Within LDA, RbNaTeBr4Cl2 [#5] is found to have a volume of 33.4 Å³/atom.

MgZr2Rh [P4mm] (+1.5% uniaxial strain along [110]) was studied in PBEsol, where its volume equals 19.3 Å³/atom.

Within r2SCAN+D3(BJ), ScZrAuZn [#99] is found to have a volume of 18.6 Å³/atom.

Experiment gives unstrained Pd (Fm-3m) a volume of 14.75 Å³/atom (diffraction). Within r2SCAN, dhcp Pd [#194] (uniaxial [11-20] strain of -1.6%) is found to have a volume of 14.9 Å³/atom.

Within PET-OMat-S (machine-learned potential), Zn3SeTe2 [#156] is found to have a volume of 27.6 Å³/atom.

Within r2SCAN, BaCu2Si [#194] is found to have a volume of 21.2 Å³/atom.

SrLaInSn [#216] was studied in HSE06, where its volume equals 31.7 Å³/atom.

Within MS-B86bl, BeTe [#136] is found to have a volume of 24.1 Å³/atom.

MgZr2C [#194] was studied in r2SCAN, where its volume equals 19.1 Å³/atom.

Within HISS, SrLa2HfO6 [#146] is found to have a volume of 15.8 Å³/atom.

Within PET-MAD-S 1.6+D3(BJ) (machine-learned potential), In3Al2P5 [Imm2] is found to have a volume of 23.1 Å³/atom.

In the lab, GeSe (Pnma) shows a volume of 22.57 Å³/atom (diffraction). Within r2SCAN+rVV10, GeSe [#156] (remark: doubtful: it relaxed to a cell whose proportions differ from the given one's by over 8%) is found to have a volume of 26.3 Å³/atom.